| crystal | symmetry | system | functional | result | lab value |
|---|---|---|---|---|---|
| orthorhombic CoNiAl2 | #63 | -1% (001) biaxial strain | DFT-PBE | longest Al bond length in the first coordination shell 2.893 Å; out-of-plane strain ε_⊥ for the (001) orientation 0.619 % | - |
| delta1-MoN | - | - | DFT-PBEsol | atomic volume 9.9 Å³/atom | MoN (P63mc): volume 10.01 Å³/atom (diffraction) |
| rhombohedral Ca2MgZn3O6 | #146 | (0001) in-plane biaxial strain of -3%, no out-of-plane cell relaxation | PBE+D3(BJ) | theoretical direct band gap 1.867 eV | - |
| tetragonal PbLaAlO4 | #107 | - | DFT-PBEsol | calculated density 8.119 g/cc; avg. NN distance r_NN 2.091 Å; unit-cell parameter a 3.771 Å; unit-cell parameter c 12.57 Å; avg. NN distance at the Pb site (9 neighbors) 2.667 Å | - |